Calculated properties

- rhombohedral ScCr(BO3)2 (space group R-3): HSE calculated band gap 4.59 eV
- PdF2-type MgF2: HSE calculated band gap 9.39 eV [experiment: MgF2 (P42/mnm): band gap = 12.4 eV (reflectance)]
- tetragonal Cs2MgHfO4 (space group I-4): PBE0 calculated band gap 5.84 eV
- hexagonal AlSb (space group P63mc): DD-RSH-CAM with spin-orbit coupling calculated band gap 1.53 eV [experiment: AlSb (phase not stated): band gap = 1.6 eV (indirect, conduction minimum at X)]
- monoclinic BiV3O9 (space group C2/m): DD-r2SCANH with spin-orbit coupling calculated band gap 2.68 eV
- orthorhombic CuSe2 (space group Pnnm): vdW-DF-cx calculated band gap 0.00 eV [experiment: CuSe2 (Pa-3): band gap = 0 eV (a metal, no gap)]
- SnTc2O8 (space group P-3): vdW-DF3-opt2 calculated band gap 1.29 eV
- triclinic LaCu4Ti2TaO12 (space group P-1): r2SCAN+U calculated band gap 1.24 eV